First-principles data

Compound  Symmetry  Case  Theory  Remark  Result  experiment
gamma-TeO2  P212121  Ti substituting for Te, 1 in 8  PBEsol  doubtful: it relaxed to a cell whose proportions differ from the given one's by over 8%  substitution energy -5.18 eV  -
wurtzite InP  P6₃mc  -  r2SCAN  -  a 4.169 Å; unit-cell edge length c 6.842 Å  InP (P63mc): a = 4.142, c = 6.801 Å (nanostructure, X-ray diffraction)